Formula	Space group	System	Functional	Remark	Result	expt.
BiScO4	Cmmm	-	DFT-r2SCAN	-	G 79 GPa; modulus of elasticity 205 GPa	-
SiAsSe3	R-3	-	r2SCAN+rVV10	-	V/N 25.8 A^3/atom	-
RbSrCl3	Pm-3m	-	DFT-r2SCAN	-	ρ_calc 2.58 g/cm³; energy above the lowest-energy combination of other phases 69 meV/atom; cohesive energy 3.84 eV atom⁻¹	-
Co2MnSi	P4/mmm	-	DFT-r2SCAN	-	ρ_calc 7.61 g/cm³; energy above the lowest-energy combination of other phases 77 meV/atom; cohesive energy 4.75 eV atom⁻¹; DOS(E_F) 0.31 per eV per atom	-
KTm2Cu3Se5	Cmcm	-	r2SCAN+rVV10	-	incompressibility 56 GPa	-
Ba2CdAs2	Cmc2_1	-	G0W0 with spin-orbit coupling	-	calculated E_g 1.13 eV	-
SrCa3Hf4O12	Pm	(010) surface plane	DFT-r2SCAN	-	VBM depth below vacuum 4.76 eV	-
monoclinic Na3ScF6	-	-	DFT-HSE06	-	calculated E_g (direct) 9.48 eV	-
Sr2BN2Br	R-3m	-	DFT-r2SCAN	-	V/N 21.7 A^3/atom	-
SiPN3	P2_1	-	DFT-HSE06	-	HSE06 bulk modulus 152 GPa; shear modulus (HSE06) 117 GPa; Young's modulus E from the HSE06 hybrid functional 280 GPa	-
Fe2Co2Ge	R-3m	-	DFT-r2SCAN	-	magnetic moment per atom 1.72 Bohr magnetons per atom	-
Sr3Al2As4	C2/c	-	diffusion Monte Carlo on cohesion (with LDA's fixed nodes, against r2SCAN+rVV10)	-	DMC correction to E_coh -0.22 eV atom⁻¹	-
orthorhombic YMnO3	-	-	DFT-r2SCAN	-	V/N 11.3 A^3/atom	YMnO3 (P63cm): volume 12.37 Å³/atom (180 K, diffraction)
LiCaH	P4/nmm	(001) surface	DFT-r2SCAN	-	γ_surf 0.55 J m-2	-
BeZnSn2As4	I-4	-	DFT-r2SCAN	-	V/N 23.7 A^3/atom	-
Li2WO4-IV	C2/c	-	DFT-r2SCAN	-	magnetic moment per atom 0.00 Bohr magnetons per atom	-
Ti5MoN6	P-3m1	-	DFT-r2SCAN	-	E_f -1.66 eV atom⁻¹	-
LiSi2N3	Cmc2_1	(010) surface plane	DFT-r2SCAN	-	γ_surf 2.12 J m-2	-
Ti2Ta3B6	Amm2	-	DFT-r2SCAN	-	magnetic moment per atom 0.00 Bohr magnetons per atom	-
Cs2K4Co2O5	P42/mnm	-	DFT-HSE06	-	calculated E_g (direct) 3.21 eV	-
Mg2In	P-62m	-	DFT-r2SCAN	-	ρ_calc 4.00 g/cm³; energy above the lowest-energy combination of other phases -7 meV/atom; cohesive energy 2.07 eV atom⁻¹; DOS(E_F) 0.32 per eV per atom	-
Ho6CoPb2	P-62m	-	r2SCAN+DMFT at 600 K with a fixed double counting, paramagnetic	4f levels left out; 4f moments left out	DMFT-calculated electronic gap of the paramagnet 0.0 eV; DMFT mass renormalization 1.00; DMFT electronic specific heat coefficient per formula unit 19.5 mJ/(mol K²); highest DMFT-calculated instantaneous local moment along the quantization axis 1.43 μB; maximum persistent local moment μ_loc (one Cartesian component, paramagnetic DMFT) 0.10 μB	-
ZrAsS	P4/nmm	-	HSE06+D3	-	calculated E_g 0.00 eV	-
D022 TiAl3	I4/mmm	-	DFT-r2SCAN	-	G 98 GPa; modulus of elasticity 228 GPa	shear modulus 93 GPa (tI8, polycrystal, average of single-crystal constants), Young's modulus 215 GPa